First-principles data

LDA gives NaLaNiCuAs2 in No. 187 ((0001) biaxial strain, ε = -0.8%) a mean density of states in a window of roughly ±0.4 eV centred on E_F of 0.530 states/eV per atom.
PBEsol gives CuAu5In2 in No. 25 ((010) biaxial strain, ε = +2%) a computed band-gap energy of 0.00 eV.
LDA predicts that a sheet of As2Se3 (remark: without LO-TO splitting) has an ω_max(Γ) of 259 cm^-1.
HSE06+D3 predicts that 3R-GaSe (at 4.5 gigapascals) has a volume per atom of 22.2 A^3/atom. Measurements on GaSe (P63/mmc) at ambient pressure find a volume of 24.24 Å³/atom (diffraction).
PET-MAD-S 1.6 (machine-learned potential) gives Zr3NbAl2N2 in No. 156 (remark: without LO-TO splitting) an ω_max(Γ) of 520 cm^-1.
vdW-DF2 predicts that Sc4In2GaN7 in No. 107 (remark: doubtful: it includes the strain energy of another functional's geometry) has a heat of formation of -1.12 eV per atom.
r²SCAN+rVV10 gives Nb4Pt3Rh in No. 47 a volume per atom of 15.9 A^3/atom.
PBEsol predicts that Eu3Sn2Se2Te3 in C2/m (remark: without LO-TO splitting) has an ω_max(Γ) of 138 cm^-1.